Calculated properties

formula; symmetry; theory; volume [Å³ per atom]; expt.
Ti2SC; P63/mmc; MACE-MPA-0 (machine-learned potential); 13; volume = 12.49 Å³/atom (diffraction)